Computed values

Formula & Space group & lab value & Method & Atomic volume [Å³/atom] \\
\hline
Sn$_2$InAg$_8$ & C2/m & - & DFT-r2SCAN & 20.2 \\
InK$_3$F$_7$ & Cm & - & DFT-r2SCAN & 17.1 \\
ZnAgBa$_3$ & C2/m & - & DFT-r2SCAN & 44.1 \\
NiRbCsCl$_4$ & P2$_1$/m & - & r2SCAN+U+rVV10 & 30.2 \\
YNi4Cu8 & I4/mmm & - & DFT-r2SCAN & 12.4 \\
Cu$_4$CsSe$_3$ & P4/mmm & - & DFT-r2SCAN & 21.1 \\
OsSr$_2$CsO$_5$ & Immm & - & DFT-r2SCAN & 15.9 \\
V$_3$Mg$_2$Cu$_2$KO$_{12}$ & C2/c & volume 12.31 Å³/atom (diffraction) & DFT-r2SCAN & 12.2 \\